Calculated properties

Within hybrid DFT (HSE06), rhombohedral ScCuO2 ((11-20) biaxial strain, ε = +1%) is found to have a theoretical band gap Eg of 3.62 eV. Experimentally, unstrained ScCuO2 (3-layer polytype, R-3m) has an optical gap of 3.88 eV (powder, UV-vis absorption spectra). Ga5P2AsBi2 (C2) was studied in PBE0, where its theoretical band gap Eg equals 1.20 eV. MgHg5SSe5 (Cm) was studied in WC, where its theoretical band gap Eg equals 0.00 eV. Within DFT (r2SCAN), Al5P4Sb (I-4) ((001) biaxial strain, ε = -3%) is found to have a theoretical band gap Eg of 1.45 eV. MoIr2Si2 (P-3m1) was studied in hybrid DFT (HSE06), where its theoretical band gap Eg equals 0.00 eV. Bi2O2Te (I4/mmm) ((110) biaxial strain, ε = +0.8%) was studied in hybrid DFT (HSE06), where its theoretical band gap Eg equals 0.22 eV. Within hybrid DFT (HSE06), MgSnSi2Sb4 (I-4) is found to have a theoretical band gap Eg of 0.00 eV. MgPb2I6 (C2/m) (ε_[010] = -3%, uniaxial) was studied in v2-sregTM, where its theoretical band gap Eg equals 2.65 eV. Ba2Ir2CoRhB4 (C222) was studied in HSEsol, where its theoretical band gap Eg equals 0.00 eV. Within hybrid DFT (HSE06), Zr2SiGe (Pmn21) is found to have a theoretical band gap Eg of 0.00 eV. Within hybrid DFT (HSE06), BaZn2O3 (Immm) is found to have a theoretical band gap Eg of 3.10 eV. GaAl2As3 (C222_1) (in the GaAl2P3 lattice) was studied in hybrid DFT (HSE06), where its theoretical band gap Eg equals 1.88 eV. Within DFT (r2SCAN), Sr2Pd2Ag (Immm) (shear strain of +2.25% between the [010] and [100] directions) is found to have a theoretical band gap Eg of 0.00 eV. Sr2GeO4 (Ama2) ((010) biaxial strain, ε = -2%) was studied in TASK, where its theoretical band gap Eg equals 5.48 eV. Within HSE12, RhCu (Pm-3m) is found to have a theoretical band gap Eg of 0.00 eV. CaLa2Zn (P4/mmm) (+1.6% biaxial strain in the (100) plane) was studied in r²SCAN+SOC, where its theoretical band gap Eg equals 0.00 eV.